DFT results

Q: What does HSE give for Sr₂La₂P₃H [R3̄m, rhombohedral]?
A: The computed electronic band gap is 0.9 eV.

Task: estimate the GW (G₀W₀@r²SCAN) result for defect chalcopyrite cadmium gallium telluride [I4̄, tetragonal].
Answer: computed electronic band gap 2.3 eV

Q: What does HSE give for TlFeS2 [I-4m2]?
A: The computed electronic band gap is 1.7 eV.

Q: What does HSE give for SnS₂O₆F₂ [P2₁/c, monoclinic]?
A: The computed electronic band gap is 5.6 eV.

Q: What does HSE give for SrAsBr [P21/m]?
A: The computed electronic band gap is 0.7 eV.

Q: What does HSE give for Si₃AsP₂Cl₃ [P31m, trigonal]?
A: The computed electronic band gap is 3.0 eV.

Q: What does HSE give for Li₂Cd₂AsI₃ [P4̄m2, tetragonal]?
A: The computed electronic band gap is 2.1 eV.

Task: estimate the r²SCAN result for distrontium cerate (Sr₂CeO₄) [Pbam, orthorhombic].
Answer: computed electronic band gap 2.5 eV

Q: What does HSE give for CsYS2 [P63/mmc]?
A: The computed electronic band gap is 3.2 eV.

Task: estimate the HSE result for calcium thioaluminate (CaAl₂S₄) [I4̄, tetragonal].
Answer: computed electronic band gap 5.1 eV
Experiment gives CaAl2S4 (Fddd) a band gap of 4.83 eV (single crystal, 13 K, optical absorption).

Q: What does HSE give for Pb₂SnF₆ [P2₁/m, monoclinic]?
A: The computed electronic band gap is 4.4 eV.

Task: estimate the HSE result for Y₂MgCBr₄ [R3̄m, rhombohedral].
Answer: computed electronic band gap 1.6 eV

Q: What does r²SCAN give for Ti₂AuN MAX phase?
A: The computed electronic band gap is 0.0 eV.

Q: What does HSE give for bismuth selenoiodide (BiSeI) [P2₁/m, monoclinic]?
A: The computed electronic band gap is 1.8 eV.
In the lab, BiSeI (SbSI type, Pnma) shows a band gap of 1.32 eV.

Task: estimate the HSE result for KTaSiO5 [Pna21].
Answer: computed electronic band gap 5.8 eV

Task: estimate the r²SCAN result for Pd₅SnAs [P4/mmm, tetragonal].
Answer: computed electronic band gap 0.0 eV